Calculated properties

CaHBr [P63/mmc] by GW (G0W0@PBE) -> theoretical minimum vertical band gap 5.620 eV
C2 Si1 Zr1 [No. 156] by PBE0@PBE -> theoretical minimum vertical band gap 1.783 eV
Br6 Cs3 Lu1 [No. 225], pressurized to 1 GPa by PBE0@PBE -> theoretical minimum vertical band gap 6.100 eV
gallium(III) nitride by WC+SOC -> theoretical minimum vertical band gap 1.986 eV [lab value: band gap 3.4 eV (wurtzite, optical)]